We ran r²SCAN's bands fitted to HSE06's (with spin-orbit coupling) on Li2HgSnTe4 in I-42m and found that its band gap used in the calculation (HSE06 with spin-orbit coupling) is 1.01 eV.
We ran HSE06 on tetragonal YOF in P4/nmm and found that its valence band complexity factor N_v*K* from HSE06 is 11.2, its smallest principal hole effective mass (HSE06) is 1.18 m_0, its HSE06 hole effective mass along the heaviest direction is 31.84 m_0, its HSE06 minimum direct VB1–VB2 splitting near the VBM is 0.60 eV, its assured hole Fermi surface complexity factor (HSE06) is 8.9 and its assured hole DOS mass m_dh calculated with the HSE06 hybrid functional is 6.67 m_0.
We ran HSE06, on the structure from r²SCAN+U on gamma-Fe2SiO4 in Fd-3m and found that its optical dielectric constant is 3.83. In the lab, Fe2SiO4 (Pnma) shows an electronic permittivity of 3.5 (along b, 295 K, oscillator fit to polarized infrared reflectance).
When La2NiN3 in Immm is calculated with r2SCAN, the magnetic moment is 0.17 μB per atom.
When Ca2Ga2SeS4 in P-3m1 is calculated with HSE06, the calculated E_gap is 1.09 eV.
When the (2 1 0) E-phase TiNiSi surface (no spin) is calculated with r2SCAN, the E_vac − E_F is 4.61 eV.
We ran r²SCAN+rVV10 on BSe in R-3m and found that its shear modulus is 40 GPa and its E-modulus is 95 GPa.
When NaBS2 (sodium metathioborate) in R-3c is calculated with G₀W₀@r²SCAN, before the exciton, the calculated E_g (G0W0, no excitonic correction) is 4.35 eV.
We ran r2SCAN on the (0 2 1) CaBi2 surface in Cmcm and found that its E_vac − E_F is 4.14 eV.
When Ni2MnTi3(PO4)6 in R3 is calculated with Boltzmann equation in r²SCAN+U, the coherence fraction κ_C/κ_L at 300 K (r2SCAN+U, BTE) is 28.55 % and the mean phonon Γ/ω at 300 K (r2SCAN+U BTE) is 2.75 %.
When wurtzite-derived Zn3WN4 is calculated with r2SCAN, the magnetic moment is 0.00 μB per atom.
We ran Boltzmann equation in r²SCAN on CdAlSbTe in R3m and found that its wave-like tunneling fraction of the lattice thermal conductivity at 300 K from the Boltzmann transport equation with r2SCAN is 0.55 %, its r2SCAN Boltzmann-transport lattice thermal conductivity anisotropy (highest/lowest direction) at 300 K is 1.39, its minimum principal component of κ_ph(300 K) from the BTE at the r²SCAN level is 7.01 W m-1 K-1, its r2SCAN Boltzmann-equation mean phonon linewidth relative to frequency at 300 K is 0.86 % and its r2SCAN direction-averaged lattice thermal conductivity κ_L at 300 K is 8.84 W m-1 K-1.